Li3NiCoMnO6 (C2) was studied in GGA-PBEsol, where its unit cell dimension a equals 4.917 angstrom, its cell length b equals 8.546 angstrom, its lattice constant c equals 4.975 angstrom and its lattice parameter β equals 109.34 degrees. Within rVV10, baryte (barium sulfate) is found to have a unit cell dimension a of 8.924 angstrom, a cell length b of 5.473 angstrom and a lattice constant c of 7.190 angstrom. As measured, BaSO4 (Pnma) has a = 8.881, b = 5.454, c = 7.157 Å (293 K, diffraction, on the paper's own axes). RhGe (Pnma) was studied in MS2, where its ΔEf equals -0.61 eV per atom. Experiment gives it a formation enthalpy of -113.8 kJ/mol (direct synthesis calorimetry). Pd2TiIn (Fm-3m) was studied in PET-OMATPES (a learned potential that was trained on r²SCAN), at its own relaxed structure and not DFT's, where its atomic volume equals 16.5 Å3/atom.